* zinc-blende BN: PBE0 isotropic shear modulus 413 GPa, isotropic Young's modulus 924 GPa, isotropic Poisson's ratio 0.119, elastic constant C11 841 GPa, elastic constant C12 186 GPa, elastic constant C13 186 GPa; vs measured: shear modulus 409 GPa (cubic), Young's modulus 909.05 GPa (cubic, 298 K, isotropic aggregate average from single-crystal elastic constants), Poisson's ratio 0.15 (cubic), C11 820 GPa, C12 190 GPa (cubic, 298 K)
* rock-salt EuS: optB86b-vdW isotropic shear modulus 42.4 GPa, isotropic Young's modulus 102 GPa, isotropic Poisson's ratio 0.208, elastic constant C11 158 GPa, elastic constant C12 9.0 GPa, elastic constant C13 9.0 GPa; vs measured: C11 131 GPa (cubic, 77 K), C12 11 GPa (ultrasonic velocity)